SnSi5 (I-4m2, #119), Sb_Sn defect, 1 out of 5 / DFT (PBE) (remark: doubtful: it includes the strain energy of another functional's geometry) / energy of substitution: 0.52 eV
GaAlSb2 (R3m, #160), (11-20) surface, 6.6-Å-thick slab / DFT-LDA / electron affinity χ: 4.91 eV
NaCl-type NaH / DFT (PBE) / cell volume per atom: 14.1 Å³/atom; vs experiment: volume = 14.53 Å³/atom (diffraction)
baddeleyite TiO2, (001) surface, 7.5-Å-thick slab / PET-MAD-S 1.6 (machine-learned potential) / E_surf: 0.83 J m⁻²; vs experiment: TiO2 (rutile, P42/mnm): mean surface energy = 2.2 J/m² (anhydrous surface)